| formula | symmetry | system | experiment | theory | remark | highest optical phonon frequency at Γ [1/cm] |
|---|---|---|---|---|---|---|
| Ga<sub>2</sub>S<sub>2</sub>Se | Cc | -3% biaxial strain in the (001) plane, other dimensions held | - | PET-OMat-S (machine-learned potential) | without LO-TO splitting | 383 |
| Li2O | Fm-3m | +4.5% uniaxial strain along [001] | unstrained Li2O (antifluorite, Fm-3m): highest zone-centre phonon 520 cm⁻¹ (powder, Raman spectroscopy) | rigid-ion Morse (force field) | without LO-TO splitting | 553 |
| In<sub>5</sub>AlP<sub>6</sub> | P3m1 | on the lattice of In5AlAs6 | - | PBEsol | without LO-TO splitting | 379 |
| Pt<sub>8</sub>Ag | I4/mmm | on the lattice of Pt8Cu | - | PBEsol | without LO-TO splitting | 210 |
| palmierite-type Ba3Nb2O8 | R-3m | - | - | PBEsol | without LO-TO splitting | 847 |
| HfPdCuSn | F-43m | - | - | HSE12s | without LO-TO splitting | 149 |
| Cu<sub>3</sub>AgCl<sub>4</sub> | I-42m | -0.8% biaxial strain in the (001) plane | - | HSE06 | without LO-TO splitting | 226 |
| MgCdMn<sub>4</sub>Te<sub>6</sub> | P3m1 | on the lattice of MgCdZn4Te6 | - | r2SCAN | without LO-TO splitting | 300 |
| SrSiO3 | Pm-3m | - | - | PBEsol | without LO-TO splitting | 625 |
| scheelite scandium vanadate | - | - | highest zone-centre phonon 826.1 cm⁻¹ (powder, Raman) | PBEsol | without LO-TO splitting | 820 |
| Ti<sub>4</sub>Al<sub>3</sub> | P6/mmm | - | - | EAM (force field) | doubtful: it relaxed to a cell whose proportions differ from the given one's by over 8%; without LO-TO splitting | 410 |
| MgIrGa | I4mm | - | - | r2SCAN | without LO-TO splitting | 323 |